At the HSE06 level, the (10-10) surface of BaRh2Sn in P63/mmc (3.9 Å film) shows a density of states within about 0.2 eV of the Fermi level of 0.565 states/eV per atom. At the r2SCAN level, Sn substituting for Bi in RbK2BiI6 in R3 (1 in 4) shows a net spin moment of the cell of 1 μB and a largest spin moment on one atom of 0.215 μB. At the r²SCAN+D3(BJ) level, Sb$_{4}$SeTe$_{5}$ in R3m, no. 160 shows a formation energy of -0.15 eV/atom. At the HSE06 level, the MgIrP (0 1 0) surface in P2$_{1}$/c, no. 14 (5.2 Å film) (remark: doubtful: it includes the strain energy of another functional's geometry) shows a surface energy of 1.52 J/m2. At the PBEsol level, the Zr$_{3}$Ir$_{2}$PdAl$_{3}$ (10$\bar{1}$0) surface in P$\bar{6}$2m, no. 189 (18.5 Å film) shows a surface energy of 2.34 J/m2. According to r2SCAN, a neutral C vacancy in Zr4C2SiSn in P-6m2 (32-atom cell, from the pure elements) has a formation energy of 3.33 eV. According to r²SCAN+D3(BJ)-ATM, Rb$_{2}$VF$_{2}$Cl$_{4}$ in C2/m, no. 12 has a largest spin moment on one atom of 0.799 μB. According to r²SCAN+D3(BJ)+SOC, the HfTi$_{4}$C$_{5}$ (0 0 1) surface in I4/m, no. 87 (8.7 Å film) has a work function of 4.27 eV. According to r2SCAN, a substitutional Sc impurity at the Ta site (Sc$_{Ta}$) in β-TaNO in P2$_{1}$/c, no. 14 (1 in 8) has a lattice constant a of 5.031 Å, a lattice constant b of 5.119 Å, a lattice constant c of 5.114 Å, a mean distance from the doped site to its 7 nearest neighbours of 2.198 Å and a change in volume per atom of 1.112 %. According to LAK, a neutral Na-site vacancy (V$_{Na}$) in CsNaSe in P4/nmm, no. 129 (24-atom cell) has a net spin moment of the cell of 1 μB and a largest spin moment on one atom of 0.136 μB. At the PET-OMat-S (machine-learned potential) level, Co$_{2}$Pt$_{2}$Cu$_{3}$ in C2/m, no. 12 shows a shear modulus (Hill average) of 63.19 GPa, a Young's modulus (Hill average) of 168.9 GPa, a Poisson's ratio (Hill average) of 0.337, a longitudinal speed of sound in a polycrystal of 4.467 km/s, a transverse speed of sound in a polycrystal of 2.215 km/s and an elastic Debye temperature of 315.8 K. At the r²SCAN+D3(BJ) level, a neutral Ti vacancy (10-fold site) in Ti3Te2 in I4/mmm (45-atom cell) shows a mean outward shift of the defect site's first shell of neighbours of -0.092 Å and a largest shift of a host atom of 0.220 Å. At the HSE06 level, Cd$_{3}$Al$_{2}$GaBi$_{3}$Te$_{3}$ in Cm, no. 8 shows an energy of mixing from CdAlBiTe and CdGaBiTe in the R3m structure of 1.306 meV/atom. In the lab, Ni (Fm-3m) shows an ordered moment of 0.62 μB (for Ni, neutron scattering). According to r2SCAN, hcp nickel in P6$_{3}$/mmc, no. 194 has a density of states within about 0.4 eV of the Fermi level of 1.400 states/eV per atom, a spin polarisation near the Fermi level of -79.16 % and a largest spin moment on one atom of 0.744 μB. According to HSE06, KTlInF$_{7}$ in Amm2, no. 38 has a mean distance from In to its 7 nearest neighbours of 2.147 Å. According to r2SCAN, the V$_{5}$Pd (1 0 0) surface in C2/m, no. 12 (4.4 Å film) (remark: doubtful) has a work function of 3.60 eV.